First-principles data

cubic Pd2ZrSn (space group No. 225); LDA; formation enthalpy: -0.8 eV/atom
rock-salt MnO (space group Fm-3m); rVV10 (remark: the mean of the levels into which its lower symmetry splits it); long-wavelength transverse optical (TO) phonon frequency: 142 cm^-1; vs lab value: zone-centre TO phonon = 268 cm⁻¹ (298 K, infrared absorption)
marcasite-type OsSb2; HSEsol; formation enthalpy: -0.2 eV/atom; vs lab value: formation enthalpy = -22.2 kJ/mol (powder, high-temperature direct synthesis calorimetry)
orthorhombic YAu3 (space group No. 59); BLYP; atomic volume: 22 A^3/atom
rhombohedral LiCa3OsO6 (space group No. 167); HSEsol (remark: in its own antiferromagnetic order); magnetic moment: 0.0 μB per atom
rock-salt RbCl (space group Fm-3m); LAK; computed band gap Eg: 5.5 eV; vs lab value: band gap = 8.5 eV (rock salt, mostly low-temperature values)
L12 TmPt3; HSE06 (remark: 4f moments left out); magnetic moment: 0.1 μB per atom
fcc Ir (space group Fm-3m); HSEsol; c33: 717 GPa; c44: 324 GPa; c66: 324 GPa; vs lab value: C44 = 256 GPa (fcc, 298 K)
monoclinic Pb2O3 (space group No. 14); LAK; length of lattice vector a: 7.713 angstrom; unit-cell edge length b: 5.771 angstrom; c: 7.994 angstrom; interaxial angle β: 112.94 degrees
spinel HgIn2S4; r2SCAN; length of lattice vector a: 10.943 angstrom; vs lab value: a = 10.812 Å
monoclinic K3Cr2P3S12 (space group No. 14); r2SCAN; formation enthalpy: -0.9 eV/atom
cubic Fe2MnSi (space group No. 225); revPBE; formation enthalpy: -0.3 eV/atom
LBO (LiB3O5); rVV10; computed band gap Eg: 6.2 eV; vs lab value: optical gap = 8.0 eV (single crystal, absorption edge at 155 nm)
C15 HfV2 (space group Fd-3m); r²SCAN+rVV10; P-wave velocity: 4.18 km s⁻¹; transverse sound velocity vt: 1.83 km s⁻¹; Debye temperature: 241 K; vs lab value: Debye temperature = 187 K (Laves phase, calorimetric)
gray As (space group R-3m); PBEsol; atomic volume: 21 A^3/atom; vs lab value: volume = 21.30 Å³/atom (4 K, diffraction)
C15 TaV2; r2SCAN; cohesive energy: 5.85 eV/atom
Na2Ti2As2O (space group I4/mmm); r2SCAN; formation enthalpy: -1.4 eV/atom
RhPb (space group P6/mmm); r²SCAN+D3; atomic volume: 21 A^3/atom; vs lab value: volume = 20.61 Å³/atom (diffraction)
crednerite CuMnO2; optB86b-vdW; computed minimum vertical gap between the valence and conduction bands: 0.72 eV
yellow-phase CsPbI3; vdW-DF3-opt2; length of lattice vector a: 10.389 angstrom; unit-cell edge length b: 4.787 angstrom; c: 17.676 angstrom; vs lab value: a = 10.434, b = 4.79, c = 17.761 Å (293 K, diffraction, on the paper's own axes)
Na2SO3 (space group P-3); HSE06+D3; formation enthalpy: -1.8 eV/atom; vs lab value: formation enthalpy = -1100.8 kJ/mol (298 K)
OsSe2 (space group Pa-3); r²SCAN0; computed band gap Eg: 1.6 eV
B3 BeSe; r²SCANh; computed minimum vertical gap between the valence and conduction bands: 5.63 eV; vs lab value: smallest direct gap = 5.5 eV (zincblende, direct gap at zone centre)
Ba (space group Im-3m); r²SCAN, at 300 K with vibrations; atomic volume: 66 A^3/atom; vs lab value: volume = 62.50 Å³/atom (5 K, diffraction)
CsCl-type TlBr (space group No. 221); optB88-vdW; atomic volume: 32 A^3/atom; vs lab value: volume = 31.52 Å³/atom (diffraction)
dolomite CaMg(CO3)2 (space group No. 148); LAK; c33: 122 GPa; c44: 43.6 GPa; c66: 72.9 GPa; vs lab value: C33 = 113 GPa (dolomite, 298 K), C44 = 39.8 GPa (ultrasonic)
BiCdO2Cl (space group P21/m); PBE; length of lattice vector a: 6.430 angstrom; unit-cell edge length b: 4.259 angstrom; c: 7.641 angstrom; interaxial angle β: 94.73 degrees; vs lab value: a = 7.588, b = 4.14, c = 6.059 Å (293 K, powder X-ray diffraction, on the paper's own axes)
pyrochlore La2Hf2O7; optB86b-vdW; atomic volume: 14 A^3/atom
GdAlO3 perovskite; revPBE+D3; c33: 366 GPa; c44: 137 GPa; c66: 150 GPa
scheelite SrWO4, on the r2SCAN structure; evGW0; computed band gap Eg: 7.4 eV
YAB (YAl3(BO3)4); r2SCAN; bulk elastic modulus: 205 GPa
tetragonal Mn2B; PBEsol; Mn spin moment: 0.55 Bohr magnetons; B spin moment: 0.00 Bohr magnetons